Au1 C2 Hf4 S1 [P-6m2, hexagonal] | r²SCAN | N(E) within ~0.4 eV of E<sub>F</sub> 0.408 states/eV per atom
Sb1 Se1 Zr1 [C2/m, monoclinic] | GGA-PBEsol | N(E) within ~0.4 eV of E<sub>F</sub> 0.218 states/eV per atom
MgZnS2 [Pmc21], (010) surface, 20.3 Å film | sX-LDA | theoretical band gap 3.4 eV
Ga1 Hf2 Ni2, (101) slab, roughly 12 angstroms thick, using the ordered phase's crystallographic axes, outermost nickel atoms replaced by iron | HSEsol | work function Φ 3.5 eV
Mo2 Nb1 W5 [I4/mmm, tetragonal], neutral W vacancy (V<sub>W</sub>) (next to 8 W), 32-site supercell | HSE | N(E) within ~0.4 eV of E<sub>F</sub> 0.409 states/eV per atom
In3 Ni2 [P-3m1, trigonal], Na atom occupying a Ni lattice site (Na<sub>Ni</sub>), 1/12 substitution | MS-B86bl (remark: doubtful: it includes the strain energy of another functional's geometry) | substitution energy E<sub>sub</sub> 1.7 eV
nickel pyrovanadate [C2/m, monoclinic] | r²SCAN | volume 12 A^3/atom; vs lab value: Ni2V2O7 (P21/c): volume 11.33 Å³/atom (diffraction)
Ba1 Ga2 Pd2 Sr1 [P-3m1, trigonal], Sn atom occupying a Ga lattice site (Sn<sub>Ga</sub>), 1/8 substitution | HSE | N(E) within ~0.4 eV of E<sub>F</sub> 0.600 states/eV per atom
Bi1 Cu2 Pd9 [P4/mmm, tetragonal], neutral Bi on the Cu site (Bi<sub>Cu</sub>), 24-site supercell | GGA-PBEsol | N(E) within ~0.4 eV of E<sub>F</sub> 0.798 states/eV per atom
As3 Ga2 In2 Sb1 [Cm, monoclinic], (010) face, film thickness 10.6 Å | HSEsol | electron affinity 4.0 eV
S3 Sr2 Y1 [P-3m1, trigonal], neutral S vacancy (V<sub>S</sub>) (next to 6 Sr), 24-atom supercell, referenced to the pure elements | PET-OMAD-S (machine-learned potential) | ΔE<sub>f</sub> 4.7 eV
As4 Ba2 In2 Sr1 [C2/m, monoclinic], (010) face, film thickness 8.7 Å | GGA-PBEsol | electron affinity 3.1 eV
Al3 Hf1 Pd4 [R-3m, rhombohedral] | PET-OMAD-S (machine-learned potential) | minimum optical phonon frequency ω<sub>min</sub> at the Γ point (imaginary modes negative) 75.70 cm-1
Pt1 S1 Se3 Ta1 [P3m1, trigonal], neutral Se on the S site (Se<sub>S</sub>), 24-site supercell | AM05 | N(E) within ~0.4 eV of E<sub>F</sub> 0.380 states/eV per atom
Pd4 Y1 Zn8 [C2/m, monoclinic], neutral Zn vacancy (V<sub>Zn</sub>) (12-fold site), 26-site supercell | GGA-PBEsol | N(E) within ~0.4 eV of E<sub>F</sub> 0.454 states/eV per atom
Cu1 In1 Sn1 [P4/nmm, tetragonal], (100) face, film thickness 11.2 Å | r²SCAN+D3(BJ) (remark: doubtful: it includes the strain energy of another functional's geometry) | surface formation energy 0.9 J m-2
Ba1 Pt2 Y1 [P4/mmm, tetragonal], (110) face, film thickness 10.1 Å | r²SCAN (remark: doubtful) | N(E) within ~0.2 eV of E<sub>F</sub> 0.474 states/eV per atom
C4 Si3 Ta1 [Amm2, orthorhombic], Sc atom occupying a Ta lattice site (Sc<sub>Ta</sub>), 1/4 substitution | r²SCAN | lattice parameter a 3.162 Å | unit-cell parameter b 6.414 Å | c lattice constant 9.019 Å | average nearest-neighbor distance at the 4-coordinate dopant site 2.126 Å | change in cell volume per atom 0.526 %
Ge1 I2 Se1 Sr4 [P2/m, monoclinic], neutral I vacancy (V<sub>I</sub>) (site 2 of 2), 32-atom supercell, referenced to the pure elements | r²SCAN | ΔE<sub>f</sub> 4.0 eV
N1 Pt1 Zr3 [Cmcm, orthorhombic], neutral N vacancy (V<sub>N</sub>), 30-atom supercell, referenced to the pure elements | PET-MAD-S 1.6 (machine-learned potential) | ΔE<sub>f</sub> 4.6 eV
Ir1 Ni1 O4, (001) slab, roughly 10 angstroms thick, using the ordered phase's crystallographic axes, outermost oxygen atoms replaced by nitrogen | HSE | net spin moment 0.2 μB per atom
Au6 Mn2 Pd3 [C2/m, monoclinic] | r²SCAN | heat of formation -0.3 eV/atom
Hf2TiCrN4 [I-4m2], (100) surface, 10.9 Å film | HSE (remark: doubtful) | net spin moment 0.4 μB per atom
CaLaCo4P4 [P4/mmm], neutral Ca vacancy, 40-atom cell, from the pure elements | MACE-MPA-0 (machine-learned potential) | ΔE<sub>f</sub> 3.0 eV
aluminum selenide [Imm2, orthorhombic], (110) face, film thickness 7.3 Å | HSE | surface formation energy 0.4 J m-2
Nb1 O5 V1 [Pmn2<sub>1</sub>, orthorhombic] | r²SCAN+rVV10 | m<sub>h</sub>* (harmonic average over directions) 2.102 mₑ
cadmium indate [I4<sub>1</sub>/amd, tetragonal], Ni atom occupying a Cd lattice site (Ni<sub>Cd</sub>), 1/4 substitution | HSE (remark: doubtful) | theoretical maximum gap around the Fermi energy 1.719 eV
Mo1 Rh3 Zn2 [P4/mmm, tetragonal], (101) face, film thickness 10.9 Å | r²SCAN | work function Φ 4.2 eV
Cs2 Se4 Sr1 Zn2 [C2/m, monoclinic], (010) face, film thickness 4.2 Å | HSE | theoretical band gap 2.7 eV
Ir1 K1 S2 [R3m, rhombohedral], (11-20) face, film thickness 16.6 Å | r²SCAN+SOC | VBM depth below vacuum 3.4 eV
Ca1 Fe1 Sn3 [I4mm, tetragonal] | GGA-PBEsol | elastic constant C<sub>13</sub> 51.42 GPa | elastic constant C<sub>33</sub> 87.95 GPa | elastic constant C<sub>44</sub> 12.31 GPa | maximum local spin moment 1.232 μ_B | Poisson's ratio (Voigt–Reuss–Hill average) 0.370 | polycrystalline longitudinal sound velocity 3.662 km s⁻¹
MgAl2O4 [Cmcm], Na substituting for Al, 12.5% Na | HSE | theoretical maximum gap around the Fermi energy 4.979 eV | theoretical energy separation between the highest filled and lowest empty states 1.448 eV | total magnetization of the cell 2 μ_B | maximum local spin moment 0.652 μ_B